Computed values

Within GGA-PBEsol, ordered Hf0.5Ti0.5O2(1 0 0) surface (I-4m2) (7.8 Å thick film) is found to have a valence band maximum below the vacuum level of 6.87 eV. A sheet of alpha-SnO (P4/nmm) (4 layers) was studied in vdW-DF-C09, where its valence band maximum below the vacuum level equals 4.13 eV. Experimentally, SnO (P4/nmm) has an ionisation energy of 4.65 eV (film, p-type, measured in air, photoelectron spectroscopy in air). marcasite-type RuAs2 (Pnnm) was studied in PET-MAD-S 1.6 (machine-learned potential), where its volume per atom equals 16.9 Å³/atom. As measured, it has a volume of 16.61 Å³/atom (diffraction). Within LDA, a lead atom occupying a bismuth lattice site in BiSbBr6 (R3) (substitution level 1/4) (remark: doubtful) is found to have a net spin magnetic moment per cell of 0.000 μB and a maximum site-projected spin moment of 0.000 μB. TaTiSi4(1 1 0) surface (F222) (8.3 Å thick film) was studied in rSCAN, where its electronic DOS in a window of about ±0.2 eV centered on the Fermi energy equals 0.507 states/eV per atom. Neutral interstitial hydrogen in ordered PbHf0.5Zr0.5O3 (R3m) (calculated in a cell of 30 atoms) was studied in HSE06@PBE (remark: doubtful), where its computed maximum gap around the Fermi energy equals 1.046 eV. ordered Hf1.5Ti0.5N(0 1 0) surface (Amm2) (11.2 Å thick film) was studied in GGA-PBEsol, where its electronic DOS in a window of about ±0.2 eV centered on the Fermi energy equals 0.760 states/eV per atom. Within GGA-PBEsol, an ultrathin sheet of BiSbSe3 (R3m) (2 layers thick) is found to have a computed minimum direct band gap of 0.391 eV. Within LDA, AlInO3(11-20) surface (R3c) (10.3 Å thick film) is found to have a computed band-gap energy of 1.82 eV. Within GGA-PBE, an ultrathin sheet of TaS2 (with +1% equibiaxial strain applied in the sheet plane) is found to have a WF of 5.95 eV. Within LAK, Hf5CN4 (I4/m) is found to have a computed band-gap energy of 0.00 eV. ordered HfS0.5Se0.5Te (P3m1) was studied in LAK (remark: doubtful: the average over energy may be far from the value at the Fermi level itself, and can even change the other way), where its electronic DOS in a window of about ±0.4 eV centered on the Fermi energy equals 0.225 states/eV per atom.